Simulation summary

With PET-OMAD-S (machine-learned potential), we obtain for copper indium rhodium oxide (Cu3InRh2O6) in C2/m a polycrystalline transverse sound velocity of 2.351 km s⁻¹ and a Debye temperature from elastic constants of 343.8 K.

With DFT (r2SCAN), we obtain for silver silicide (Ag2Si) in P4/nmm a DOS within ~0.2 eV of EF of 0.395 states/eV per atom.

Calculations on Fe2AlB2 MAB phase with DFT (PBEsol) (remark: doubtful: it relaxed to a cell whose proportions differ from the given one's by over 8%) yield an average volume per atom of 9 Å^3/atom. As measured, it has a volume of 9.28 Å³/atom (diffraction).

With DFT (r2SCAN), we obtain for strontium copper germanide (SrCuGe) in P6_3/mmc (+1.6% biaxial strain in the (11-20) plane) a calculated Eg of 0.0 eV.

Calculations on Ca2ZnNSb in P4/mmm with DFT (PBEsol) yield a softest optical mode frequency at q = 0 (negative if unstable) of 44.40 cm⁻¹.

With DFT (r2SCAN), we obtain for LiLa2CuO2Se2 in P-4m2 a softest optical mode frequency at q = 0 (negative if unstable) of 65.36 cm⁻¹, an average electronic part of the relative permittivity of 6.177, a zero-frequency electronic refractive index (directional average) of 2.485 and an optical anisotropy Δn (ne − no) of -0.122.

Calculations on strontium mercury indium germanide (SrHgIn2Ge) in I4mm with DFT (PBEsol) yield a softest optical mode frequency at q = 0 (negative if unstable) of 17.53 cm⁻¹.

With MACE-MPA-0 (machine-learned potential), we obtain for HgMn3STe3 in Amm2 (on the lattice of HgZn3STe3) a softest optical mode frequency at q = 0 (negative if unstable) of 15.22 cm⁻¹.

With DFT (PBEsol), we obtain for the Ca-Cd-Ag compound Ca8Cd3Ag in P422 an elastic tensor component C33 of 36.07 GPa, an elastic tensor component C44 of 12.55 GPa, a Poisson's ratio (Hill) of 0.330, a longitudinal acoustic velocity (polycrystalline average) of 3.600 km s⁻¹, a polycrystalline transverse sound velocity of 1.816 km s⁻¹ and a Debye temperature from elastic constants of 191.4 K.

With PET-MAD-S 1.6 (machine-learned potential), we obtain for MgZrAg in P63/mmc (remark: without LO-TO splitting) a top zone-centre optical mode of 265 cm⁻¹.

Calculations on zirconium nickel silicide (Zr2Ni2Si) in Immm with PET-OMat-S (machine-learned potential) yield a bulk modulus B of 150 GPa.

With HISS, we obtain for Zn2SnGeP4 in I-4 a calculated Eg of 2.3 eV.